According to TPSS, the barium zirconium tin oxide Ba3ZrSn2O9 (P4/mmm, tetragonal) (under uniaxial strain of +1% in the [001] direction) has a calculated minimum direct band gap of 1.964 eV.
According to DFT (PBE), ordered Mg0.75Cd0.25O (Pm-3m, cubic) has a frequency of the lowest Γ-point optical mode (negative values denote imaginary frequencies) of 138.9 1/cm.
According to PBE0@PBE, the zinc tin oxide ZnSnO3 (R3c, rhombohedral) has a calculated minimum direct band gap of 3.498 eV. When it is measured, the band gap is 3.4 eV.
According to PBE0, InS (P-6m2) (on the lattice of InSe) has a calculated minimum direct band gap of 1.713 eV. In the lab, unstrained InS (orthorhombic, Pnnm) shows a smallest direct gap of 2.58 eV (single crystal, 10 K, optical absorption).